Computed values

compound, symmetry, system, theory, remark, volume per atom [Å³/atom], measured
triclinic PbGeCl2I2, "P-1, No. 2", -, rVV10, -, 34, -
orthorhombic CTe2, "Ibam, No. 72", -, HSE06+D3(BJ), -, 30, -
cubic ZrNbV4, "F-43m, No. 216", "ε_[111] = +0.5%, uniaxial", hybrid DFT (HSE06), -, 15, -
Cs2CuAuI6, I4/mmm, -, hybrid DFT (HSE06), -, 43, -
rhombohedral In7P2As2Sb3, "R3m, No. 160", "ε_[0001] = +2.4%, uniaxial", hybrid DFT (HSE06), -, 31, -
hexagonal Ba2Zn2SiSn, "P-6m2, No. 187", -, hybrid DFT (HSE06), -, 30, -
orthorhombic CoCuZnAl, "Cmm2, No. 35", -, SevenNet-0 (machine-learned potential), doubtful: it relaxed to a cell whose proportions differ from the given one's by over 8%, 12, -
cubic PdZn7, "Fm-3m, No. 225", -, SG4, -, 14, -
rhombohedral TiTa4, "R-3m, No. 166", -1.2% isotropic strain within the (0001) plane, HISS, -, 18, -
trigonal ZrPd2O6, "P-31m, No. 162", -, DFT (r2SCAN), -, 11, -
Ba2ZrMnO6, Fm-3m, -, PBEsol+U, not the ground state, 13, -
cubic TiWZn4, "F-43m, No. 216", -, MACE-MPA-0 (machine-learned potential), -, 14, -
tetragonal HfTiPdCu, "P4mm, No. 99", -, DFT (PBEsol), -, 16, -
KAg2RhF6, R-3, -, DFT (LDA), -, 14, -
tetragonal FePt2Sb, "I4/mmm, No. 139", -, DFT (r2SCAN), -, 16, -
tetragonal WNi3In2, "P4/mmm, No. 123", -, hybrid DFT (HSE06), -, 14, -
trigonal TiSnPtSe6, "P3m1, No. 156", +2.4% isotropic strain within the (0001) plane, rev-vdW-DF2, -, 24, -
V5In, Cmmm, -, SG4, -, 14, -
tetragonal Ba2ZrGeO6, "P4/mmm, No. 123", -, DFT (r2SCAN), -, 13, -
orthorhombic PdInSb, "Fmmm, No. 69", -, vdW-DF-C09, -, 21, -
hexagonal MoP, -, -, PET-OMat-S (machine-learned potential), -, 14, volume 14.35 Å³/atom (diffraction)
Sn4ZrS4Se6, P3m1, -, rVV10, -, 26, -
rhombohedral HfNbMo3, "R3m, No. 160", -, DFT (PBEsol), -, 17, -
hexagonal V2PdN, "P6_3/mmc, No. 194", -, PET-MAD-S 1.6 (machine-learned potential), -, 11, -
SrZn2P2, I4/mmm, -, hybrid DFT (HSE06), -, 20, -
tetragonal Nb2RuNi, "P4/mmm, No. 123", -, DFT (LDA), -, 14, -
monoclinic InGa2N2As, "Cm, No. 8", -, hybrid DFT (HSE06), -, 16, -
orthorhombic Nb2Cu3, "Immm, No. 71", -, HSEsol, -, 14, -
rhombohedral Na3Ag3SbAs, "R3m, No. 160", -, DFT (PBEsol), -, 24, -
rhombohedral ordered Sn0.125Si0.875, "R3m, No. 160", -3% isotropic strain within the (0001) plane, PET-MAD-S 1.6 (machine-learned potential), -, 21, -
monoclinic In2BNP2, "Cm, No. 8", "ε_[001] = -1.5%, uniaxial", DFT (PBEsol), -, 17, -
tetragonal TiRh2Sn, "I4/mmm, No. 139", -, AM05, -, 15, -